{"formula": "Ca3Ga3TaSi2O14", "sg": "P321", "xc": "revTPSS", "shear modulus (isotropic average) [GPa]": 36.0, "polycrystalline Young's modulus E [GPa]": 97.0, "isotropic transverse contraction ratio": 0.347, "elastic tensor component C11 [GPa]": 149, "elastic tensor component C12 [GPa]": 74.5, "elastic tensor component C13 [GPa]": 75.5, "experimental value": "C11 = 156.4 GPa (296 K, at constant electric field), C12 = 75.2 GPa (impedance and pulse-echo), C13 = 70.6 GPa (4.2 K, ultrasonic pulse-echo)"}
{"formula": "IrAs3", "sg": "Im-3", "xc": "DFT (PBE)", "shear modulus (isotropic average) [GPa]": 84.5, "polycrystalline Young's modulus E [GPa]": 208, "isotropic transverse contraction ratio": 0.232, "elastic tensor component C11 [GPa]": 252, "elastic tensor component C12 [GPa]": 68.2, "elastic tensor component C13 [GPa]": 68.2}
{"formula": "cubic CrN", "xc": "BEEF-vdW", "shear modulus (isotropic average) [GPa]": 156, "polycrystalline Young's modulus E [GPa]": 383, "isotropic transverse contraction ratio": 0.225, "experimental value": "Young's modulus = 400 GPa (298 K); CrN (Fm-3m): Poisson's ratio = 0.22 (film)"}
{"formula": "rocksalt NbC", "sg": "Fm-3m, #225", "xc": "vdW-DF3-opt2", "shear modulus (isotropic average) [GPa]": 211, "polycrystalline Young's modulus E [GPa]": 517, "isotropic transverse contraction ratio": 0.223, "elastic tensor component C11 [GPa]": 695, "elastic tensor component C12 [GPa]": 120, "elastic tensor component C13 [GPa]": 120, "experimental value": "shear modulus = 182 GPa, Young's modulus = 580 GPa, Poisson's ratio = 0.21 (fcc), C11 = 620 GPa (rock salt, single crystal), C12 = 200 GPa (rock salt, single crystal)"}
{"formula": "MAX-phase Ti2GeC", "xc": "rev-vdW-DF2", "shear modulus (isotropic average) [GPa]": 110, "polycrystalline Young's modulus E [GPa]": 269, "isotropic transverse contraction ratio": 0.223, "elastic tensor component C11 [GPa]": 293, "elastic tensor component C12 [GPa]": 80.3, "elastic tensor component C13 [GPa]": 102}
{"formula": "pyrite-type PtAs2", "xc": "MS2", "shear modulus (isotropic average) [GPa]": 100, "polycrystalline Young's modulus E [GPa]": 248, "isotropic transverse contraction ratio": 0.237, "elastic tensor component C11 [GPa]": 339, "elastic tensor component C12 [GPa]": 66.4, "elastic tensor component C13 [GPa]": 66.4}
{"formula": "Nb2CAs MAX phase", "xc": "hybrid DFT (HSE06)", "shear modulus (isotropic average) [GPa]": 145, "polycrystalline Young's modulus E [GPa]": 359, "isotropic transverse contraction ratio": 0.240, "elastic tensor component C11 [GPa]": 381, "elastic tensor component C12 [GPa]": 122, "elastic tensor component C13 [GPa]": 167}
{"formula": "AgAuTe4", "sg": "P2/c, #13", "xc": "PBE0", "shear modulus (isotropic average) [GPa]": 17.7, "polycrystalline Young's modulus E [GPa]": 44.2, "isotropic transverse contraction ratio": 0.249, "elastic tensor component C11 [GPa]": 58.8, "elastic tensor component C12 [GPa]": 21.7, "elastic tensor component C13 [GPa]": 20.1}